DFT results

* ZnMnSeTe (space group R-3m), on the lattice of CdMnSeTe: PBE (remark: doubtful: it relaxed to a cell whose proportions differ from the given one's by over 8%) electronic density of states near the Fermi level (within about 0.2 eV) 0.346 states/eV per atom, spin polarization near EF 32.96 %, largest local magnetic moment (spin contribution) 4.854 Bohr magnetons
* CdS2Zn (space group P3m1): r2SCAN lattice parameter along the a axis 3.965 Å, c-axis length 19.73 Å, mass per unit volume 4.486 g/cc, mean nearest-neighbor separation 2.398 Å
* W2MoReS8 (space group P-6m2), +1.5% shear strain between [1-100] and [0001]: r2SCAN electronic density of states near the Fermi level (within about 0.4 eV) 0.205 states/eV per atom, spin polarization near EF 45.72 %, largest local magnetic moment (spin contribution) 0.727 Bohr magnetons
* cesium telluride (space group Fdd2): LDA formation enthalpy -1.15 eV/atom; vs experiment: Cs2Te (Pnma): formation enthalpy = -363 kJ/mol (at 298.15 K, by solution calorimetry)
* Sc2O2Se (space group I-4m2): r2SCAN calculated VBM–CBM gap 1.16 eV
* KLiSe2 (space group P63/mmc): SevenNet-0 (machine-learned potential) average volume per atom 28.0 Å³ per atom
* LaO6Sc2Y (space group I-42m): LDA (remark: doubtful: it includes the strain energy of another functional's geometry) formation enthalpy -3.84 eV/atom
* AlGaInN3 (space group P3m1), (0001) in-plane biaxial strain of +2.25%: HSE06@PBE calculated direct gap Eg,dir 1.673 eV